Calculations on CaLa8S12 (No. 9) with r²SCAN yield an atomic volume of 23.9 Å³ per atom.
With r²SCAN, we obtain for ThPaO4 (No. 166) an atomic volume of 14.2 Å³ per atom.
With r²SCAN, we obtain for AuSn (No. 11) an atomic volume of 22.1 Å³ per atom. Experiment gives AuSn (P63/mmc) a volume of 22.35 Å³/atom (diffraction).
With r²SCAN, we obtain for CaGaSbO5 (No. 15) an atomic volume of 12.8 Å³ per atom.
Calculations on Ca2HgO2Cl2 (No. 12) with r²SCAN yield an atomic volume of 20.8 Å³ per atom.
With r²SCAN+U+rVV10, we obtain for MnF4 (No. 136) an atomic volume of 11.7 Å³ per atom.
Calculations on Co3Ir (No. 187) with r²SCAN yield an atomic volume of 11.9 Å³ per atom.
With r²SCAN, we obtain for Cu5Zn3 (No. 65) an atomic volume of 12.2 Å³ per atom.
With r²SCAN+rVV10, we obtain for Ba3YTe4 (No. 65) an atomic volume of 38.6 Å³ per atom.
With r²SCAN, we obtain for Ti3Ni2Ir (Cmmm) an atomic volume of 13.9 Å³ per atom.
With r²SCAN, we obtain for Pd12Cu6Se (R-3) an atomic volume of 14.1 Å³ per atom.
Calculations on Cu3O2(AsF6) (No. 12) with r²SCAN+rVV10 yield an atomic volume of 13.7 Å³ per atom.